Calculated properties

tetragonal AgTe2Zn (I-42d) was studied in r²SCAN, where its formation energy equals -0.23 eV per atom.
A Cu-for-Zn substitution in orthorhombic AlNO2Zn2 (Cmc21) (substituted fraction x = 1/12) was studied in PBEsol, where its substitution energy equals 2.45 eV.
Within HSE06, a (001) film of La3Ga2Ge4 (about 8 Å thick (on the ordered crystal's own axes), with Zn for the outermost Ga) is found to have a theoretical band gap of 0.00 eV.
Within PBEsol, the (010) face of monoclinic Ba2CaMoO6 (C2/m) (5.9 Å slab) is found to have a surface energy of 0.87 J/m².
Within PBEsol, the (100) face of tetragonal CuNpOP (P4/nmm) (5.6 Å slab) is found to have a work function of 3.94 eV.
The (010) face of monoclinic Mo6Nb3W (P21/m) (9.0 Å slab) was studied in r²SCAN, where its density of states within about 0.2 eV of the Fermi level equals 0.736 states/eV per atom.
Within r²SCAN, the (100) surface of VNiGe (P21/m) (10.9 Å film) is found to have a density of states within about 0.2 eV of the Fermi level of 0.717 states/eV per atom.
A neutral Tl vacancy in K2TlInO4 (P2/m) (32-atom cell) was studied in DD-r2SCANH, where its theoretical widest gap near the Fermi level equals 1.306 eV, its theoretical gap between filled and empty levels equals 0.645 eV, its net spin moment of the cell equals 3 μB and its largest spin moment on one atom equals 0.874 μB.
An atomically thin sheet of monoclinic SeTe3W2 (P2/m) (2 layers thick) was studied in r²SCAN, where its mean electron effective mass equals 0.49 electron masses.
A Se-for-Te substitution (next to 1 Bi and 5 Sn) in tetragonal BiSn4Te5 (I4/m) (substituted fraction x = 1/15) was studied in r²SCAN, where its density of states within about 0.4 eV of the Fermi level equals 0.383 states/eV per atom.
A Ta-for-Ag substitution in chalcopyrite AgInTe2 (12.5% Ta-doped) was studied in r²SCAN, where its net spin moment of the cell equals 2.05 μB and its largest spin moment on one atom equals 1.032 μB.
The (101) surface of AgCu9 (P4/m) (12.2 Å film) was studied in HSE06 (remark: doubtful: it includes the strain energy of another functional's geometry), where its surface energy equals 1.45 J/m².
Within HSE03, the (110) face of tetragonal NbSc2Zn (P4/mmm) (8.7 Å slab) is found to have a density of states within about 0.2 eV of the Fermi level of 0.844 states/eV per atom.
Within mBEEF, tetragonal AuCa2Ga (P4/mmm) (remark: doubtful) is found to have a mean Fermi velocity of 5.947 10⁵ m/s.
The (110) face of chalcopyrite-ordered As2GaIn (12.5 Å slab) was studied in HSE06, where its theoretical band gap equals 1.41 eV. In experiments on Ga0.5In0.5As (alloy, F-43m), the band gap is 0.72 eV (polycrystal, 300 K, direct, n = 5e16 to 2.5e18 cm-3, photoconductivity).
The (100) face of orthorhombic Hf2IrSi2 (Immm) (5.6 Å slab) was studied in HSE06, where its density of states within about 0.2 eV of the Fermi level equals 0.449 states/eV per atom.
Within r²SCAN, a (100) film of LaIr2Al2 (about 8 Å thick (on the ordered crystal's own axes), with In for the outermost Al) is found to have a work function of 3.91 eV.
A neutral Se vacancy (site 7 of 8) in triclinic PtSe8Sn2Ti (P1) (24-atom supercell) was studied in rVV10, where its mean outward shift of the defect site's first shell of neighbours equals 0.117 Å and its largest shift of a host atom equals 0.284 Å.
Within rVV10, the (100) face of perovskite HfS3Sr (14.1 Å slab) is found to have an electron affinity of 4.42 eV.
Within PBEsol, In substituting for Ag in TiAg2 (P6/mmm) (1 in 18) is found to have a density of states within about 0.4 eV of the Fermi level of 0.703 states/eV per atom.
tetragonal AgAuMgY (I4/mmm) was studied in MACE-MPA-0 (machine-learned potential), where its formation energy equals -0.52 eV per atom.
S substituting for Se (site 3 of 3) in Sc6BSe5 (C2/m) (1 in 15) was studied in r²SCAN, where its substitution energy equals -0.45 eV.
Within PBEsol, the (110) face of tetragonal Ag5Mg4Sn (P4/mmm) (7.2 Å slab) is found to have a surface energy of 0.81 J/m².
tetragonal Cl4KTl (I41/a) was studied in HSE06, where its lattice constant a equals 7.019 Å, its lattice constant c equals 15.70 Å, its density equals 3.309 g/cm³, its mean distance to the nearest neighbour equals 2.580 Å and its shortest distance between two atoms equals 2.446 Å. Experiment gives it a = 6.892, c = 15.327 Å (diffraction).
Within WC, the (10-10) surface of Au2Cu3InSn6 (P-3m1) (7.4 Å film) (remark: doubtful: it includes the strain energy of another functional's geometry) is found to have a surface energy of 0.69 J/m².
An atomically thin sheet of orthorhombic FeGeOSe (Pca21) (2 layers thick) was studied in r2SCAN+rVV10 (remark: not the ground state; doubtful: the cells may differ in a second way, such as a distortion that only some of them made, so their differences needn't come from the stated change), where its cleavage energy equals -0.05 J/m².
Within PBEsol, the (110) surface of Nb3CN2 (P21) (8.8 Å film) is found to have a surface energy of 3.10 J/m².
Within r²SCAN, the (100) face of orthorhombic Ga5P3Sb2 (Imm2) (8.1 Å slab) is found to have an electron affinity of 3.97 eV.
The (001) face of scheelite-type IO4Rb (9.7 Å slab) was studied in HSE06, where its mean distance to the nearest neighbour equals 1.964 Å, its distance between the film's outermost nuclei equals 8.493 Å and its shortest distance between two atoms equals 1.757 Å.
Within r²SCAN, Pt substituting for Ti in L12 TiIr3 (Pm-3m) (1 in 8) is found to have a density of states within about 0.4 eV of the Fermi level of 0.709 states/eV per atom.
Within HSE06, tetragonal Br4CoCu2 (I-42m) is found to have a formation energy of -0.78 eV per atom.
SrAg5Se4 (Immm) was studied in r²SCAN, where its formation energy equals -0.51 eV per atom.